DFT results

DFT (r2SCAN) run on ScVGa4 (space group I-4m2) finished: largest atomic moment = 1.75 μB, magnetisation = 0.00 T, size of the spin polarisation at Fermi level = 0.00 %, lead of parallel spins over the best other order = -69 meV per magnetic atom
r2SCAN+rVV10 run on Ba3Sr(O2)4 (space group P2/c) finished: volume = 15.9 Å³ per atom
r2SCAN+rVV10 run on Cu2CdGeTe2Se2 (space group C2) finished: formation energy = -0.29 eV per atom
DFT (r2SCAN) run on LaRu (space group Cmcm) finished: density = 7.67 g/cm³, energy above competing phases = 97 meV/atom, cohesive energy = 5.26 eV/atom, states at Fermi level = 0.77 per eV per atom
hybrid DFT (HSE06) run on Al3AsS3 (space group P3m1) (remark: or more) finished: hole mass in HSE06, in the heaviest direction = 50 mₑ
hybrid DFT (HSE06) run on Cu3PSeS3 (space group Pmn2_1) finished: calculated band gap = 1.89 eV; vs experiment: band gap 2.06 eV (photoelectrochemical analysis)
hybrid DFT (HSE06) run on indium monobromide (space group Cmcm) finished: calculated least direct gap = 1.68 eV; vs experiment: smallest direct gap 2.33 eV (2 K, polarised reflection)
r2SCAN+U run on gallium orthovanadate (space group I-4) finished: magnetic moment = 0.00 μB per atom
r2SCAN+rVV10 run on Mg7Sc14Zr2Te28Se4 (space group Cm), non-spin-polarized finished: formation energy = -1.33 eV per atom
DFT (r2SCAN) run on Sn9Sb6OSe2 (space group Cm) finished: formation energy = -0.16 eV per atom
G₀W₀@r2SCAN run on Ga3O4F (space group C2/m) finished: calculated band gap by G0W0 = 4.82 eV
hybrid DFT (HSE06) run on Zn2PSe2S (space group C2/m) finished: magnetic moment = 0.00 μB per atom
DFT (r2SCAN) run on Ba5SrMg2Si4O16 (space group C2) finished: volume = 14.1 Å³ per atom
DFT (r2SCAN) run on Na3Ta7O19 (space group P63/m), no spin finished: calculated least direct gap = 3.51 eV
DFT (r2SCAN) run on TaNb11Si11B (space group Imm2) finished: energy above competing phases = 80 meV/atom, cohesive energy = 6.25 eV/atom, states at Fermi level = 0.47 per eV per atom
r2SCAN-L run on PtHg (space group P4/mmm) finished: density = 18.09 g/cm³, states at Fermi level = 0.25 per eV per atom